At the GGA-PBE level, Ta2NbC3(001) surface (space group Immm, no. 71) (14.1 Å film) shows a density of states within about 0.2 eV of the Fermi level of 0.405 states/eV per atom.
According to GGA-PBE, delafossite PdCoO2(11-20) surface (4.3 Å film) has a work function of 4.7 eV. In the lab, PdCoO2 (R-3m) shows a work function of 7.8 eV (single crystal, (0001) face, scanning tunnelling microscopy).
According to PBE+D3(BJ), a neutral O interstitial in WMoS2Se2 (space group P3m1) (36-atom cell, from the pure elements) has a formation energy of 0.3 eV.
At the GGA-PBEsol level, TiHfCN(11-20) surface (space group R3m, no. 160) (4.7 Å film) (remark: doubtful: it includes the strain energy of another functional's geometry) shows a surface energy of 3.6 J/m².
At the HSE06@PBE level, beta-yttrium pyrosilicate(110) surface (space group C2/m, no. 12) (16.3 Å film) shows an electron affinity of 1.7 eV.
According to GGA-PBEsol, MgCdHg3S5(100) surface (space group Imm2, no. 44) (4.1 Å film) has an electron affinity of 4.2 eV.
At the optB86b-vdW level, the (11-20) surface of AlZr (space group P-6m2) (6.1 Å film) shows a density of states within about 0.2 eV of the Fermi level of 0.709 states/eV per atom.
At the GGA-PBE level, neutral Vac_Pt (10-fold site) in NiPt3Si4 (space group I4mm, no. 107) (32-atom cell) shows a mean outward shift of the defect site's first shell of neighbours of -0.063 Å and a largest shift of a host atom of 0.214 Å.
According to r²SCAN, a neutral Ge vacancy in Ca2Pd3Ge (space group R-3m) (24-atom cell) has a mean outward shift of the defect site's first shell of neighbours of 0.022 Å and a largest shift of a host atom of 0.075 Å.
According to SevenNet-l3i5 (machine-learned potential), Zr2TaSi9C12 (space group P31m, no. 157) has a volume of 12 Å³ per atom.
At the r²SCAN level, neutral Vac_N (next to 4 Ga) in InGa4N5 (space group I-4, no. 82) (30-atom cell) shows a mean outward shift of the defect site's first shell of neighbours of -0.009 Å and a largest shift of a host atom of 0.014 Å.
At the GGA-PBE level, IrCo4(100) surface (space group C2/m, no. 12) (3.6 Å film) shows a net magnetic moment of 1.5 μB per atom.
According to GGA-PBEsol, gallium fluoride(10-10) surface (space group R-3c, no. 167) (4.3 Å film) has a surface energy of 0.5 J/m².
At the GGA-PBEsol level, the (11-20) surface of Sr2NI (space group R-3m) (7.9 Å film) shows an ionization potential of 2.9 eV.
According to DFT-LDA, the (100) surface of TaNO (space group C2/m) (18.7 Å film) (remark: doubtful: it includes the strain energy of another functional's geometry) has a surface energy of 1.2 J/m².
At the DFT-LDA level, neutral Vac_Sb in aluminum antimonide (space group P3m1, no. 156) (under -0.75% of biaxial strain in the (0001) plane, 36-atom cell, Al-rich) (remark: doubtful: it includes the strain energy of another functional's geometry) shows a formation energy of 3.3 eV.
According to HSE06@PBE, SnSi2Ge3(100) surface (space group Pmn2_1, no. 31) (6.2 Å film, hydrogen-capped) has an ionization potential of 5.1 eV.
According to vdW-DF-cx, a 2D form of bismuth telluride (space group R-3m, no. 166) (2 layers) has an ionization potential of 5.1 eV. In experiments on Bi2Te3 (R-3m), the ionisation energy is 5.3 eV (photoemission threshold).
According to r²SCAN, cubic perovskite BiAlO3 (space group Pm-3m, no. 221) (remark: doubtful) has a hole mass (harmonic mean over directions) of 1.209 m_e.
At the PBEsol+D3 level, Cd5S4Se(100) surface (space group Imm2, no. 44) (4.2 Å film) shows an ionization potential of 6.0 eV.
According to GGA-PBEsol, monoclinic indium tantalate(001) surface (5.2 Å film) has a surface energy of 1.3 J/m².
At the GGA-PBEsol level, TiGeSi(100) surface (space group C2/c, no. 15) (4.2 Å film) shows a mean distance to the nearest neighbour of 2.461 Å, a distance between the film's outermost nuclei of 2.912 Å and a shortest distance between two atoms of 2.449 Å.
According to GGA-PBE, YTaSi2(010) surface (space group Pmc2_1, no. 26) (5.3 Å film) has a density of states within about 0.2 eV of the Fermi level of 0.856 states/eV per atom.
According to GGA-PBEsol, LaSi2TaO8 (space group I-4m2, no. 119) has a lowest optical phonon at the zone centre (negative if imaginary) of 86.92 cm⁻¹ and a mean electronic relative permittivity of 4.292.
At the r²SCAN level, MnP-type nickel monosilicide(001) surface (8.4 Å film) shows a work function of 4.5 eV. In experiments on NiSi (Pnma), the work function is 4.84 eV (approximate value).
According to GGA-PBE, bismuth antimonide(11-20) surface (space group R3m, no. 160) (13.3 Å film) has an electron affinity of 4.1 eV.
According to HSE, Se_S in a sheet of MoSTe (1 in 12) (remark: doubtful) has an electron affinity of 3.3 eV.
According to r²SCAN, Mn_Li in α-LiFeO2-type lithium indium oxide (1 in 8) has a substitution energy of 2.2 eV.
At the PET-OMAD-S (machine-learned potential) level, TlGaPAs(11-20) surface (space group P3m1, no. 156) (8.2 Å film) shows a surface energy of 0.4 J/m².
At the GGA-PBEsol level, a (111)-oriented film of calcium fluoride (about 9 Å thick, with Br for the outermost F) shows an ionization potential of 7.5 eV.
According to GGA-PBEsol, InScN2 (space group P3m1) has a calculated band gap of 1.4 eV.
At the GGA-PBE level, the (100) surface of MoAs2 (space group C2/m) (7.9 Å film) (remark: doubtful: it includes the strain energy of another functional's geometry) shows a surface energy of 1.1 J/m².